Calculations on a sheet of BiInSe3 [C2/m] (1 layer) with PBE+D3(BJ) yield an electron affinity (EA) of 5.06 eV.
With r²SCAN, we obtain for an isolated sheet of ordered TiS$_{1.5}$Se$_{0.5}$ [Cm] (3-layer stack) (remark: doubtful) an electron affinity (EA) of 5.88 eV.
Calculations on the (010) facet of PtIr [Pmmn] (9.6 Å thick layer) with r²SCAN (remark: doubtful: it includes the strain energy of another functional's geometry) yield a surface energy σ of 2.62 J/m².
With RPBE, we obtain for a 2D slab of HfTaS2Se2 an E$_{vac}$ − E$_F$ of 4.86 eV.
With GGA-PBEsol, we obtain for the (11$\bar{2}$0) facet of CuLaGe [P6$_3$/mmc] (4.3 Å thick layer) a mean NN distance of 2.564 Å, a z$_{max}$ − z$_{min}$ of the slab's atomic positions of 2.117 Å and a minimum atomic pair distance r$_{min}$ of 2.383 Å.
With SevenNet-l3i5 (machine-learned potential), we obtain for ordered AlP$_{0.75}$As$_{0.25}$ [R3m] a bulk modulus K of 82 GPa.
Calculations on an isolated sheet of Sn$_2$VS$_6$ [C2/m] (1 monolayer) with GGA-PBE yield a magnetic moment per atom of 0.11 Bohr magnetons per atom.
Calculations on V$_{\mathrm{Zn}}^{×}$ in Zn$_4$RbAs$_3$ [P4/mmm] (simulation box of 32 atoms) with r²SCAN yield a calculated max. energy gap near E$_F$ of 0.358 eV and a calculated occupied-unoccupied gap of 0.000 eV. In experiments on undoped Zn4RbAs3 (P4/mmm), the band gap is 0.58 eV (polycrystal, Arrhenius fit of intrinsic resistivity above 595 K).
Calculations on the (11$\bar{2}$0) facet of ordered Sn$_{1.5}$Ge$_{0.5}$C [P3m1] (3.7 Å thick layer) with LDA (remark: doubtful: it includes the strain energy of another functional's geometry) yield a surface energy σ of 0.82 J/m².
Calculations on the (11-20) surface of InGaZnO4 [R3m] (5.0 Å film) with GGA-PBE yield an ionisation energy of 5.86 eV.
Calculations on Sn$_2$ScKO$_6$ [Pmm2] with GGA-PBE yield an a of 3.450 Å, a lattice constant b of 7.819 Å, a length of lattice vector c of 5.212 Å, a D$_{calc}$ of 4.931 g/cc, a mean NN distance of 2.097 Å and a Sn–neighbour distance averaged over the 5 closest atoms of 2.041 Å.
Calculations on ilmenite-type SnCdO$_3$ with GGA-PBEsol yield a formation enthalpy of -1.33 eV/atom.
Calculations on the (110) facet of orthorhombic tridymite (SiO$_2$) [C222$_1$] (4.4 Å thick layer) with GGA-PBEsol (remark: doubtful: it includes the strain energy of another functional's geometry) yield a surface energy σ of 0.64 J/m². As measured, SiO2 (phase not stated) has a mean surface energy of 0.287 J/m².
Calculations on a slab cut parallel to the (110) plane of ZrSiO$_4$ (about 9 Å thick, with selenium in place of the outermost oxygen) with LDA yield an ionisation energy of 5.58 eV.
With LDA, we obtain for O$_{\mathrm{i}}^{×}$ in MoWS$_3$Se [P3m1] (relative to the pure elements, supercell of 24 atoms) (remark: doubtful: it includes the strain energy of another functional's geometry) a ΔE$_f$ of 0.88 eV.
Calculations on Al$_{\mathrm{Ge}}$ in ZnAg$_2$Li$_4$Ge [R3m] (sublattice concentration 1/4) with GGA-PBEsol (remark: doubtful) yield a ΔE$_{sub}$ of 0.32 eV.
Calculations on the (11$\bar{2}$0) facet of AlInPSb [R3m] (4.3 Å thick layer) with GGA-PBE yield an ionisation energy of 5.32 eV.
Calculations on the (11-20) surface of Ga2Al3PSb4 [R3m] (4.2 Å film) with GGA-PBEsol yield an electron affinity (EA) of 3.76 eV.
With GGA-PBEsol, we obtain for Te$_{\mathrm{Pb}}^{×}$ in Pb$_2$TeO$_5$ [C2/c] (relative to the pure elements, supercell of 32 atoms) a ΔE$_f$ of 2.14 eV.
Calculations on the (10$\bar{1}$0) facet of wurtzite GaSb [P6$_3$mc] (3.7 Å thick layer) with HSE yield an electron affinity (EA) of 3.47 eV. As measured, GaSb (zinc blende, F-43m) has an electron affinity of 4.06 eV.
Calculations on ReMo$_3$Te$_8$ [Pmm2] with GGA-PBE (remark: doubtful: it includes the strain energy of another functional's geometry) yield a formation enthalpy of -0.08 eV/atom.
Calculations on the (100) facet of ZnCd$_2$S$_2$Se [I$\bar{4}$m2] (4.1 Å thick layer) with TPSS yield an ionisation energy of 5.61 eV.
Calculations on CuCoBa$_4$Hg$_2$O$_8$ [I4/mmm] with GGA-PBEsol yield an atomic volume of 17.9 Å³/atom.
Calculations on O$_{\mathrm{i}}^{×}$ in TaFeO$_4$ [P2$_1$/c] (simulation box of 36 atoms) with WC yield a total spin moment per cell of 0.000 μB and a largest atomic spin magnetic moment of 3.859 μB.
With HSE06@PBE, we obtain for the (010) facet of ordered Ga$_{0.4}$Al$_{0.6}$Sb [Cm] (6.6 Å thick layer) a calculated band gap of 0.61 eV.
Calculations on the (10$\bar{1}$0) facet of hexagonal Laves phase Al$_2$Zr (4.6 Å thick layer) with MS2 yield an E$_{vac}$ − E$_F$ of 3.84 eV.
With vdW-DF-cx, we obtain for an isolated sheet of CrSiTe$_3$ [R$\bar{3}$] (2-layer stack) a magnetic moment per atom of 0.60 Bohr magnetons per atom.
With GGA-PBE, we obtain for V$_{\mathrm{S}}^{×}$ in NbLiSO [Pmm2] (simulation box of 32 atoms) a density of states N(E) averaged over approximately E$_F$ ± 0.4 eV of 0.208 states/eV per atom.
With GGA-PBEsol, we obtain for the (001) facet of B1 NbC (8.9 Å thick layer) a mean NN distance of 2.128 Å, a z$_{max}$ − z$_{min}$ of the slab's atomic positions of 6.736 Å and a minimum atomic pair distance r$_{min}$ of 2.035 Å.
Calculations on a sheet of GaAlO3 [R3m] (1 layer) with LDA (remark: doubtful: it includes the strain energy of another functional's geometry) yield a formation enthalpy of -2.51 eV/atom.
With r²SCAN, we obtain for Si$_5$C [I$\bar{4}$m2] a density of states N(E) averaged over approximately E$_F$ ± 0.4 eV of 0.057 states/eV per atom.
With GGA-PBEsol, we obtain for the (110) facet of TiTaC$_2$ [P4/mmm] (4.4 Å thick layer) an E$_{vac}$ − E$_F$ of 3.66 eV.